Computed values

Within PET-OMat-S+D3(BJ) (machine-learned potential), Hf2S5TeZr (space group P1) is found to have an enthalpy of formation of -1.54 eV per atom. Within r2SCAN meta-GGA, BaCuLaS3(010) surface (space group P21/m) (6.1 Å thin film) is found to have a mean nearest-neighbor separation of 2.549 Å, a vertical distance between the film's topmost and bottommost nuclei of 4.736 Å and a shortest nearest-neighbor distance of 2.228 Å. Within r2SCAN meta-GGA, Zn incorporated on the Ga sublattice in GaS6Y3 (space group Cmc21) (1-in-4 replacement) is found to have a substitution energy E_sub of 1.44 eV. Within SG4, the (100) surface of Y5SbBi4 (space group Immm) (8.8 Å film) is found to have an electronic density of states near the Fermi level (within about 0.2 eV) of 0.258 states/eV per atom. A neutral Al vacancy in AlOZr6 (space group R-3) (32-atom simulation cell, with respect to the elemental phases) was studied in DFT-LDA (remark: doubtful: it includes the strain energy of another functional's geometry), where its formation energy E_f equals 3.75 eV. Within HSE06 hybrid DFT, the (11-20) surface of SrLaAg2Ge2 (space group P-3m1) (4.5 Å film) (remark: doubtful) is found to have an electronic density of states near the Fermi level (within about 0.2 eV) of 0.580 states/eV per atom. Within r2SCAN meta-GGA, Al5As2GaP4 (space group P3m1) is found to have a theoretical largest Eg near the Fermi energy of 1.497 eV and a theoretical E_gap (HOMO-LUMO) of 1.497 eV. Experimentally, undoped Mg2N3P (Cmc21) has a band gap of 5.0 eV (powder, diffuse reflectance). Au incorporated on the P sublattice in wurtzite-derived Mg2N3P (25% Au doping) was studied in r²SCANh, where its theoretical largest Eg near the Fermi energy equals 2.364 eV, its theoretical E_gap (HOMO-LUMO) equals 1.159 eV, its total spin moment ms of the cell equals 2 μ_B and its highest spin magnetic moment among all atomic sites equals 0.476 μ_B. Sb substituting for Te (site 4 of 6) in Cd6HgSeTe6 (space group R3m) (1 in 18) was studied in Hartree-Fock (remark: doubtful: a missing or small moment may come from starting with too little spin, or none), where its total spin moment ms of the cell equals 0.000 μ_B and its highest spin magnetic moment among all atomic sites equals 0.000 μ_B. Within OFR2, a neutral F interstitial in F6OsRb2 (space group Fm-3m) (36-atom simulation cell, with respect to the elemental phases) (remark: doubtful: it includes the strain energy of another functional's geometry) is found to have a formation energy E_f of -1.89 eV. Within HSE06 hybrid DFT, Ti2V4Co5Ir (space group Imm2) is found to have a net magnetization of 0.84 μ_B/atom. A neutral Sc vacancy (next to 4 Pt, 5 Sc and 3 Sn) in PtSc2Sn (space group P21/m) (32-atom simulation cell, with respect to the elemental phases) was studied in r2SCAN meta-GGA, where its formation energy E_f equals 2.76 eV.